First-principles data

Crystal & Symmetry & Case & experiment & Theory & Result \\
\hline
NbWCN & P3m1, #156 & at a pressure of 9 GPa & - & r2SCAN & electronic DOS in a window of about ±0.2 eV centered on the Fermi energy 0.427 states/eV per atom \\
Ti$_{3}$Cu$_{4}$ & I4/mmm, #139 & +1.2% (001) biaxial strain & unstrained Ti3Cu4 (I4/mmm): ordered moment 0.17 μB (single crystal, for Ti, 5 K, single-crystal neutron diffraction) & PBEsol+SOC & electronic DOS in a window of about ±0.2 eV centered on the Fermi energy 0.530 states/eV per atom; max. atomic spin moment m$_{s}$ 0.277 μB; magnitude of the largest atomic orbital magnetic moment 0.003 μB \\
WC-type NbN & P$\bar{6}$m2, #187 & strained +0.75% in shear between [1$\bar{1}$00] and [0001] & - & LDA & electronic DOS in a window of about ±0.2 eV centered on the Fermi energy 0.129 states/eV per atom \\
La$_{6}$FeCoSn$_{2}$ & I4mm, #107 & -3% strain applied along the [100] axis & - & r2SCAN & electronic DOS in a window of about ±0.2 eV centered on the Fermi energy 0.577 states/eV per atom \\
La2YBiTe2 & Imm2 & - & - & r²SCAN+SOC & electronic DOS in a window of about ±0.2 eV centered on the Fermi energy 0.547 states/eV per atom \\
PtCoSn & C2/m, #12 & - & - & TM & electronic DOS in a window of about ±0.2 eV centered on the Fermi energy 0.465 states/eV per atom; spin polarization near the Fermi level 0.63 %; max. atomic spin moment m$_{s}$ 1.473 μB \\
NbSSe & R3m, #160 & - & - & r²SCAN+D3(BJ) & electronic DOS in a window of about ±0.2 eV centered on the Fermi energy 0.934 states/eV per atom \\
AlNbC$_{2}$ & P4/mmm, #123 & - & - & LDA & electronic DOS in a window of about ±0.2 eV centered on the Fermi energy 0.231 states/eV per atom; mean Fermi speed 4.819 10⁵ m/s \\